First-principles data

r2SCAN+rVV10 gives SrLaTaO5 (C2) a V/N of 13.6 Å³/atom.

DFT (PBE) gives barium bismuth oxide (Ba3Bi2O6) (R-3, #148) a V/N of 21.6 Å³/atom.

DFT (r2SCAN) gives intermetallic Dy4Ir7Sn6 (Im-3m, #229) a V/N of 19.5 Å³/atom.

DFT (r2SCAN) predicts that intermetallic PaPd2In (P63/mmc, #194) has a V/N of 20.3 Å³/atom.

r2SCAN+U+rVV10 predicts that potassium manganese fluoride (KMnF4) (P-1, #2) has a V/N of 13.9 Å³/atom. Experiment gives KMnF4 (P21/c) a volume of 14.23 Å³/atom (diffraction).

r2SCAN+rVV10 gives calcium bismuth sulfide (CaBi2S4) (I-42d, #122) a V/N of 24.1 Å³/atom.

r2SCANh predicts that CaCo4O5 (Pbcn) has a V/N of 12.6 Å³/atom.

DFT (r2SCAN) gives NaPdPtZn3 (P-6m2) a V/N of 17.1 Å³/atom.

r2SCAN+rVV10 gives Cu2SnBr2F4 (I4/mmm) a V/N of 17.5 Å³/atom.

DFT (r2SCAN) gives thallium lutetium tantalum oxide (TlLuTa2O8) (C2, #5) a V/N of 12.1 Å³/atom.

HSE06+D3 predicts that CaMgZnBi2 (P3m1) has a V/N of 26.9 Å³/atom.

PBE+U gives CuMnF4 (P21/c) a V/N of 13.3 Å³/atom.